{"formula": "Hg4 Mg1 S1 Se2 Te2", "sg": "No. 6", "xc": "r2SCAN", "density ρ [g/cm^3]": 6.890, "avg. NN distance rNN [Å]": 2.656, "unit-cell parameter a [Å]": 7.669, "b-axis lattice constant [Å]": 4.431, "unit cell dimension c [Å]": 18.22, "β angle of the conventional unit cell [deg]": 97.93}
{"formula": "Ag4 C4 N4 S3 Te1", "sg": "No. 6", "xc": "r2SCAN", "density ρ [g/cm^3]": 3.645, "avg. NN distance rNN [Å]": 1.569, "unit-cell parameter a [Å]": 7.122, "b-axis lattice constant [Å]": 4.325, "unit cell dimension c [Å]": 11.23, "β angle of the conventional unit cell [deg]": 90.58}
{"formula": "Ba5 S6 Sr1", "sg": "No. 12", "xc": "HSE06", "density ρ [g/cm^3]": 4.181, "avg. NN distance rNN [Å]": 3.132, "unit-cell parameter a [Å]": 7.778, "b-axis lattice constant [Å]": 13.47, "unit cell dimension c [Å]": 7.774, "β angle of the conventional unit cell [deg]": 109.5}
{"formula": "Ag2 Be1 S1 Sn1 Te3", "sg": "No. 1", "xc": "HSE06", "density ρ [g/cm^3]": 5.659, "avg. NN distance rNN [Å]": 2.403, "unit-cell parameter a [Å]": 6.136, "b-axis lattice constant [Å]": 6.277, "unit cell dimension c [Å]": 7.172, "average distance from S to the nearest atom [Å]": 2.079}
{"formula": "Eu1 S1 Se1", "sg": "No. 8", "xc": "PBEsol", "density ρ [g/cm^3]": 6.016, "avg. NN distance rNN [Å]": 2.607, "unit-cell parameter a [Å]": 13.89, "b-axis lattice constant [Å]": 4.065, "unit cell dimension c [Å]": 5.588, "β angle of the conventional unit cell [deg]": 113.0}
{"formula": "As1 Ge1 Hg1 P1", "sg": "No. 9", "xc": "PBEsol", "density ρ [g/cm^3]": 6.634, "avg. NN distance rNN [Å]": 2.420, "unit-cell parameter a [Å]": 8.244, "b-axis lattice constant [Å]": 8.252, "unit cell dimension c [Å]": 6.893, "β angle of the conventional unit cell [deg]": 126.0}
{"formula": "Br2 Cl2 Cs2 F2 Ge1", "sg": "No. 69", "xc": "HSE06", "density ρ [g/cm^3]": 3.548, "avg. NN distance rNN [Å]": 2.476, "unit-cell parameter a [Å]": 10.15, "b-axis lattice constant [Å]": 10.45, "unit cell dimension c [Å]": 10.71, "average distance from Cl to the nearest atom [Å]": 2.308}
{"formula": "Co2 Mo3 Rh2 Ta1", "sg": "No. 42", "xc": "PBEsol", "density ρ [g/cm^3]": 12.00, "avg. NN distance rNN [Å]": 2.617, "unit-cell parameter a [Å]": 5.402, "b-axis lattice constant [Å]": 7.532, "unit cell dimension c [Å]": 10.78, "average distance d_avg from Mo to the 12 nearest atoms [Å]": 2.682}
{"formula": "Cl3 Hg8 I1 N4", "sg": "No. 164", "xc": "HSE06", "density ρ [g/cm^3]": 7.256, "avg. NN distance rNN [Å]": 2.383, "unit-cell parameter a [Å]": 6.707, "unit cell dimension c [Å]": 11.13, "average distance d_avg from Cl to the 6 nearest atoms [Å]": 3.377, "average distance d_avg from I to the 6 nearest atoms [Å]": 3.353}
{"formula": "Cu2 Lu3 Mg1 Rh3", "sg": "No. 38", "xc": "r2SCAN", "density ρ [g/cm^3]": 10.15, "avg. NN distance rNN [Å]": 2.658, "unit-cell parameter a [Å]": 3.923, "b-axis lattice constant [Å]": 11.83, "unit cell dimension c [Å]": 6.942, "average distance d_avg from Cu to the 12 nearest atoms [Å]": 2.900}
{"formula": "Cs2RbKCd4Sb2As2", "sg": "P1", "xc": "HSE06", "density ρ [g/cm^3]": 5.092, "avg. NN distance rNN [Å]": 3.099, "unit-cell parameter a [Å]": 9.542, "b-axis lattice constant [Å]": 9.542, "unit cell dimension c [Å]": 10.04, "average distance d_avg from Rb to the 8 nearest atoms [Å]": 3.680}
{"formula": "V2MnNi3Ga2", "sg": "Pn-3m", "xc": "r2SCAN", "density ρ [g/cm^3]": 8.316, "avg. NN distance rNN [Å]": 2.483, "unit-cell parameter a [Å]": 5.735, "average distance d_avg from Mn to the 8 nearest atoms [Å]": 2.483, "average distance d_avg from Ni to the 8 nearest atoms [Å]": 2.483}
{"formula": "Al2 Ga2 In1 N6 Y1", "sg": "No. 5", "xc": "PBEsol", "density ρ [g/cm^3]": 5.277, "avg. NN distance rNN [Å]": 1.976, "unit-cell parameter a [Å]": 4.621, "b-axis lattice constant [Å]": 14.18, "unit cell dimension c [Å]": 4.621, "β angle of the conventional unit cell [deg]": 90.01}
{"formula": "Pd3Au3Ag3InSn5", "sg": "R3", "xc": "r2SCAN", "density ρ [g/cm^3]": 10.48, "avg. NN distance rNN [Å]": 2.738, "average distance d_avg from Sn to the 6 nearest atoms [Å]": 2.818, "average distance d_avg from In to the 6 nearest atoms [Å]": 2.922}
{"formula": "B2 Fe1 Ni3", "sg": "No. 42", "xc": "PBEsol", "density ρ [g/cm^3]": 8.171, "avg. NN distance rNN [Å]": 2.111, "unit-cell parameter a [Å]": 4.175, "b-axis lattice constant [Å]": 7.050, "unit cell dimension c [Å]": 7.002, "average distance d_avg from Fe to the 15 nearest atoms [Å]": 2.451}
{"formula": "S7 Se1 Ta4", "sg": "No. 160", "xc": "r2SCAN+D3(BJ)", "density ρ [g/cm^3]": 7.054, "avg. NN distance rNN [Å]": 2.473, "unit-cell parameter a [Å]": 6.749, "unit cell dimension c [Å]": 18.39, "average distance d_avg from Se to the 3 nearest atoms [Å]": 2.590, "average distance d_avg from S to the 3 nearest atoms [Å]": 2.464}
{"formula": "Al1 Cu6 La2", "sg": "No. 164", "xc": "r2SCAN", "density ρ [g/cm^3]": 7.274, "avg. NN distance rNN [Å]": 2.619, "unit-cell parameter a [Å]": 5.525, "unit cell dimension c [Å]": 5.924, "average distance from Cu to the nearest atom [Å]": 2.497}
{"formula": "Ba1 Ca1 Cd4 Sr2", "sg": "No. 6", "xc": "r2SCAN", "density ρ [g/cm^3]": 4.345, "avg. NN distance rNN [Å]": 3.148, "average distance d_avg from Ba to the 7 nearest atoms [Å]": 3.665, "average distance d_avg from Ca to the 7 nearest atoms [Å]": 3.426}
{"formula": "Al2 As1 In4 Sb5", "sg": "No. 5", "xc": "HSE06", "density ρ [g/cm^3]": 5.219, "avg. NN distance rNN [Å]": 2.663, "unit-cell parameter a [Å]": 14.11, "b-axis lattice constant [Å]": 6.333, "unit cell dimension c [Å]": 8.983, "β angle of the conventional unit cell [deg]": 108.3}
{"formula": "Pd1 Pt5", "sg": "No. 10", "xc": "PBEsol", "density ρ [g/cm^3]": 19.83, "avg. NN distance rNN [Å]": 2.709, "average distance d_avg from Pd to the 12 nearest atoms [Å]": 2.819}
{"formula": "In2Ir2O7", "sg": "Fd-3m", "measured": "a = 9.988 Å (295 K, powder X-ray diffraction)", "xc": "PBEsol", "density ρ [g/cm^3]": 9.618, "avg. NN distance rNN [Å]": 2.020, "unit-cell parameter a [Å]": 10.01, "average distance d_avg from In to the 8 nearest atoms [Å]": 2.355}
{"formula": "Fe1 Hf6 Sn2", "sg": "No. 189", "measured": "a = 7.901, c = 3.426 Å (polycrystal, powder X-ray diffraction)", "xc": "r2SCAN", "density ρ [g/cm^3]": 12.23, "avg. NN distance rNN [Å]": 2.795, "unit-cell parameter a [Å]": 7.960, "unit cell dimension c [Å]": 3.377, "average distance d_avg from Hf to the 2 nearest atoms [Å]": 2.770}
{"formula": "Hf1 Mg4 O12 Ti2 Zr1", "sg": "No. 146", "xc": "r2SCAN", "density ρ [g/cm^3]": 5.052, "avg. NN distance rNN [Å]": 1.967, "unit-cell parameter a [Å]": 5.165, "unit cell dimension c [Å]": 27.94, "average distance d_avg from Zr to the 6 nearest atoms [Å]": 2.104, "average distance d_avg from Hf to the 6 nearest atoms [Å]": 2.085}
{"formula": "nickel monoboride", "sg": "No. 62", "measured": "NiB (CrB type, Cmcm): density 7.13 g/cm³", "xc": "r2SCAN", "density ρ [g/cm^3]": 7.285, "avg. NN distance rNN [Å]": 1.947, "unit-cell parameter a [Å]": 5.453, "b-axis lattice constant [Å]": 2.957, "unit cell dimension c [Å]": 3.930, "average distance d_avg from Ni to the 7 nearest atoms [Å]": 2.141}
{"formula": "HfZrTaWSi2", "sg": "Pmn21", "xc": "r2SCAN", "density ρ [g/cm^3]": 11.15, "avg. NN distance rNN [Å]": 2.617, "unit-cell parameter a [Å]": 3.553, "b-axis lattice constant [Å]": 6.955, "unit cell dimension c [Å]": 8.323, "average distance d_avg from Hf to the 4 nearest atoms [Å]": 2.762}
{"formula": "Be1 Mn3 Se4", "sg": "No. 215", "xc": "r2SCAN", "remark": "not the ground state", "density ρ [g/cm^3]": 4.333, "avg. NN distance rNN [Å]": 2.383, "unit-cell parameter a [Å]": 5.726, "average distance d_avg from Be to the 4 nearest atoms [Å]": 2.282, "average distance d_avg from Mn to the 4 nearest atoms [Å]": 2.552}
{"formula": "Al1 Cr2 Fe4 Ga1", "sg": "No. 115", "xc": "r2SCAN", "density ρ [g/cm^3]": 6.975, "avg. NN distance rNN [Å]": 2.539, "average distance d_avg from Al to the 8 nearest atoms [Å]": 2.541, "average distance d_avg from Ga to the 8 nearest atoms [Å]": 2.540}
{"formula": "N2 Nb3 O1", "sg": "No. 123", "xc": "r2SCAN", "density ρ [g/cm^3]": 7.061, "avg. NN distance rNN [Å]": 2.090, "average distance d_avg from O to the 4 nearest atoms [Å]": 2.145, "average distance d_avg from N to the 4 nearest atoms [Å]": 2.103}
{"formula": "N6 S2 Te1 Zr6", "sg": "No. 162", "xc": "r2SCAN", "density ρ [g/cm^3]": 5.918, "avg. NN distance rNN [Å]": 2.282, "unit-cell parameter a [Å]": 6.325, "unit cell dimension c [Å]": 6.667, "average distance d_avg from Te to the 18 nearest atoms [Å]": 3.282, "average distance d_avg from S to the 18 nearest atoms [Å]": 3.270}
{"formula": "Hf3 Ni2 Ru4 Sc3", "sg": "No. 139", "xc": "PBEsol", "density ρ [g/cm^3]": 10.35, "avg. NN distance rNN [Å]": 2.735, "unit-cell parameter a [Å]": 4.516, "unit cell dimension c [Å]": 18.77, "average distance d_avg from Sc to the 8 nearest atoms [Å]": 2.747, "average distance d_avg from Hf to the 8 nearest atoms [Å]": 2.747}
{"formula": "MoWB", "sg": "P4/mbm", "xc": "r2SCAN", "density ρ [g/cm^3]": 13.18, "avg. NN distance rNN [Å]": 2.368, "unit-cell parameter a [Å]": 5.546, "unit cell dimension c [Å]": 4.761, "average distance d_avg from Mo to the 15 nearest atoms [Å]": 2.760}
{"formula": "LaPrMo4Si4C2", "sg": "I4/mmm", "xc": "r2SCAN", "density ρ [g/cm^3]": 6.793, "avg. NN distance rNN [Å]": 2.327, "unit-cell parameter a [Å]": 5.985, "unit cell dimension c [Å]": 10.92, "average distance d_avg from La to the 2 nearest atoms [Å]": 2.737, "average distance d_avg from Pr to the 2 nearest atoms [Å]": 2.722}